{"formula": "C6H8O5", "sg": "P2/c", "case": "at 4 GPa", "xc": "HSE06+D3", "maximum first-shell bond length around carbon [Å]": 1.386, "(V − V_0)/V_0 [%]": -12.90}
{"formula": "Pt5Zn3", "sg": "Pbam", "xc": "r2SCAN meta-GGA", "electronic density of states near the Fermi level (within about 0.4 eV) [states/eV per atom]": 0.493, "G_Hill [GPa]": 69.59, "modulus of elasticity (Hill average) [GPa]": 188.2, "Poisson's ratio (Hill)": 0.352, "longitudinal wave speed c_L in a polycrystal [km s⁻¹]": 4.264, "polycrystalline shear wave velocity [km s⁻¹]": 2.038}
{"formula": "Ni1 Pt1", "sg": "Pmma", "xc": "DFT (PBEsol)", "electronic density of states near the Fermi level (within about 0.2 eV) [states/eV per atom]": 1.641, "⟨v_F⟩ [10⁵ m/s]": 2.346, "spin polarisation in the vicinity of the Fermi level [%]": -51.06, "largest single-site spin moment (m_max) [μ_B]": 0.671, "expt.": "Ni0.5Pt0.5 (alloy, Fm-3m): ordered moment 0.28 μB (for Ni, magnetic diffuse neutron scattering)"}
{"formula": "ZnZrF6", "sg": "R-3m", "case": "on the lattice of CdZrF6", "xc": "CHGNet 0.3.0 (machine-learned potential)", "bulk modulus B_0 [GPa]": 67}
{"formula": "wolframite-type GaTaO4", "sg": "P2/c", "case": "-1% biaxial strain in the (010) plane", "xc": "DD-RSH-CAM", "computed minimum vertical band gap [eV]": 6.738}
{"formula": "Hf2 N6 Nb1 Si3", "sg": "P3m1", "xc": "HSE06 hybrid DFT", "electronic density of states near the Fermi level (within about 0.4 eV) [states/eV per atom]": 0.174}
{"formula": "Al3 Ge1 Sc2 Si1", "sg": "P-1", "case": "(001) in-plane biaxial strain of +4.5%", "xc": "HSE03", "electronic density of states near the Fermi level (within about 0.4 eV) [states/eV per atom]": 0.286}
{"formula": "Mn1 O1 Sr3", "sg": "Pm-3m", "xc": "vdW-DF2", "electronic density of states near the Fermi level (within about 0.2 eV) [states/eV per atom]": 0.949, "G_Hill [GPa]": 19.54, "modulus of elasticity (Hill average) [GPa]": 49.29, "elastic constant C11 [GPa]": 52.16, "elastic constant C12 [GPa]": 25.46, "elastic constant C44 [GPa]": 25.23}
{"formula": "C4H3N3", "sg": "Pc", "case": "+3% strain applied along the [001] axis", "xc": "HSE06+BSE", "E_B of the lowest-lying direct exciton [eV]": 2.314, "E_opt (first bright exciton) [eV]": 3.767, "refractive index at λ = 589 nm from the Bethe–Salpeter equation": 1.856}
{"formula": "S4 Se1 Zr1", "sg": "P2/m", "xc": "HSE06+D3(BJ)", "computed minimum vertical band gap [eV]": 1.606}
{"formula": "Ni2Cu", "sg": "P-3m1", "case": "-0.75% biaxial strain in the (0001) plane", "xc": "revTPSS", "remark": "doubtful: the cell isn't fully relaxed", "magnetic moment [μB per atom]": 0.32}
{"formula": "Li2SnTe3", "sg": "Cm", "case": "Cm order", "xc": "MN15-L", "computed bandgap [eV]": 0.47}
{"formula": "Ni3AuCu2", "sg": "P6/mmm", "xc": "DFT (PBEsol)", "remark": "doubtful", "magnetic moment [μB per atom]": 0.18}
{"formula": "In1 Y1 Zn1", "sg": "P-6m2", "xc": "r2SCAN meta-GGA", "cell volume per atom [Å^3/atom]": 22.6}
{"formula": "CoIrAl2Cu2", "sg": "C2/m", "xc": "MACE-MPA-0 (machine-learned potential)", "bulk modulus B_0 [GPa]": 159}
{"formula": "Ba2 Bi1 N6 Sc1", "sg": "P4/mmm", "case": "+1.6% strain applied along the [110] axis", "xc": "HISS", "cell volume per atom [Å^3/atom]": 15.9}